Computed values

A nanosheet of GaTlS2 (biaxial in-plane strain ε = +2%) was studied in r2SCAN (remark: doubtful), where its ionization energy equals 7.0 eV.
Within WC, BeLiP (#129) (lattice parameters set to LiBeAs values) (remark: doubtful) is found to have a shear modulus (Hill average) of 34.81 GPa, a Young's modulus (Hill average) of 81.73 GPa, an elastic constant C11 of 124.4 GPa, an elastic constant C12 of 4.92 GPa, an elastic constant C13 of 11.21 GPa and an elastic constant C33 of 78.97 GPa.
AgBiGe2P4 (I-4) (+2% biaxial strain in the (001) plane) was studied in LDA, where its density of states within about 0.2 eV of the Fermi level equals 0.201 states/eV per atom, its energy relative to the unstrained cell equals 2.769 meV/atom and its mean in-plane stress, positive in tension equals 0.939 GPa.
TiLi2O3 (#15) ((001) in-plane biaxial strain of -2.4%) was studied in PBE, where its volume equals 9 Å³/atom.
Hg2STe (#156) ((0001) in-plane biaxial strain of +0.5%) was studied in WC, where its energy relative to the unstrained cell equals 0.238 meV/atom and its mean in-plane stress, positive in tension equals 0.373 GPa.
Pt4Se5Te3 (P3m1) was studied in rev-vdW-DF2, where its density of states within about 0.4 eV of the Fermi level equals 0.345 states/eV per atom.
Within PBEsol, Cs2AgSbCl6 double perovskite (Fm-3m) (+5.4% shear strain between [110] and [001]) (remark: without LO-TO splitting) is found to have a top optical phonon of 269 cm-1. Experimentally, unstrained Cs2AgSbCl6 (Fm-3m) has a highest zone-centre phonon of 288 cm⁻¹ (powder, Raman).
Within GW (G0W0 from PBE), MgNaAs (#129) is found to have a calculated smallest direct gap of 1.741 eV.
Within PBE, VO2 (#14) is found to have a transverse speed of sound in a polycrystal of 4.461 km/s and an elastic Debye temperature of 704.3 K. In experiments on VO2 (P21/c), the Debye temperature is 700 K (calorimetric, from heat capacity at 50-100 K, vacuum adiabatic calorimetry).
TiTeSe4 (Cmmm) (at 1.5 GPa) was studied in PET-OMat-S (machine-learned potential), where its volume equals 26 Å³/atom.
Cu2Pt (#164) was studied in r2SCAN (remark: doubtful: it includes the strain energy of another functional's geometry), where its energy of formation equals -0.1 eV/atom.
Within r2SCAN, W2CrCsO8 (#49) is found to have a net moment of 0.2 μB/atom.